{"formula": "hexagonal AlNb2", "sg": "P6_3/mmc", "case": "(11-20) slab, 4.6 Å film", "lab value": "bulk AlNb2 (P42/mnm): band gap = 0 eV (a metal, no gap)", "xc": "PBEsol", "calculated energy band gap [eV]": 0.00}
{"formula": "orthorhombic ZrTi2N3", "sg": "Immm", "case": "(001) slab, 18.4 Å film", "xc": "LDA", "calculated energy band gap [eV]": 0.00}
{"formula": "orthorhombic Cd2HgSeTe2", "sg": "Imm2", "case": "(010) slab, 6.9 Å film", "xc": "r²SCAN", "calculated energy band gap [eV]": 1.36}
{"formula": "GaTe", "case": "sheet", "xc": "r²SCAN", "calculated energy band gap [eV]": 1.81}
{"formula": "tetragonal LaBiOSe2", "sg": "P4/nmm", "case": "(100) slab, 8.2 Å film", "xc": "HSE06@PBE", "calculated energy band gap [eV]": 1.52}
{"formula": "Ge4S2TeSe", "sg": "Cm", "xc": "PBE0@PBE", "calculated energy band gap [eV]": 1.89}
{"formula": "Ga2NAs", "case": "(11-20) film, about 7 Å thick (on the ordered crystal's own axes)", "xc": "HSE06", "calculated energy band gap [eV]": 1.28}
{"formula": "SiO2", "case": "(001) film, about 9 Å thick, with S for the outermost O", "xc": "PBE+D3", "calculated energy band gap [eV]": 2.83}
{"formula": "orthorhombic ordered Ge0.25Si0.75O2", "sg": "Pmmm", "xc": "LAK", "calculated energy band gap [eV]": 4.69}
{"formula": "monoclinic ordered Sb2S1.5Se0.5Te", "sg": "Pm", "case": "sheet, 2 layers", "xc": "LDA", "calculated energy band gap [eV]": 0.36}
{"formula": "Ta3NbP4", "sg": "C2", "xc": "LDA", "calculated energy band gap [eV]": 0.00}
{"formula": "orthorhombic In2GaN3", "sg": "Cmc2_1", "xc": "HSE06@PBE", "calculated energy band gap [eV]": 1.09}
{"formula": "CoAgCu", "sg": "P21/m", "case": "(010) surface, 4.0 Å film", "xc": "PBE", "calculated energy band gap [eV]": 0.00}
{"formula": "rocksalt PbTe", "lab value": "band gap = 0.19 eV (rock salt, 4 K, earlier experiment)", "xc": "LDA", "calculated energy band gap [eV]": 0.71}
{"formula": "monoclinic Fe3Au5", "sg": "P2/m", "xc": "LDA (VWN)", "calculated energy band gap [eV]": 0.00}
{"formula": "monoclinic Ta3Si3C5", "sg": "Cm", "xc": "PBEsol", "calculated energy band gap [eV]": 0.00}
{"formula": "trigonal InGa2P2Sb", "sg": "P3m1", "case": "(11-20) slab, 8.1 Å film", "xc": "PBEsol", "calculated energy band gap [eV]": 0.81}
{"formula": "rhombohedral ordered Zn0.5Cd0.5Se", "sg": "R3m", "case": "(11-20) slab, 4.1 Å film", "lab value": "bulk Zn0.5Cd0.5Se (alloy, F-43m): band gap = 2.1 eV (experimental value quoted from Adachi's 2009 compilation)", "xc": "HSE06@PBE", "calculated energy band gap [eV]": 3.00}
{"formula": "tetragonal Cs2CdF4", "sg": "I4/mmm", "xc": "PBE+D3(BJ)", "calculated energy band gap [eV]": 4.17}
{"formula": "tetragonal Pb4SnS4Se", "sg": "I4mm", "xc": "HSEsol", "calculated energy band gap [eV]": 0.64}
{"formula": "trigonal TiSiC2", "sg": "P3m1", "case": "(11-20) slab, 8.0 Å film", "xc": "HSE06", "calculated energy band gap [eV]": 1.57}
{"formula": "GeO2", "sg": "C2221", "case": "(110) surface, 13.2 Å film", "lab value": "bulk GeO2 (rutile, P42/mnm): band gap = 4.68 eV (10 K, optical absorption)", "xc": "PBEsol", "calculated energy band gap [eV]": 0.69}
{"formula": "monoclinic ordered Hf0.6Zr0.4S2", "sg": "C2/m", "xc": "PBE+D3(BJ)", "calculated energy band gap [eV]": 0.72}
{"formula": "rocksalt LiI", "case": "(110) slab, 17.0 Å film", "lab value": "bulk LiI (Fm-3m): band gap = 5.9 eV", "xc": "PBEsol+D3", "calculated energy band gap [eV]": 3.77}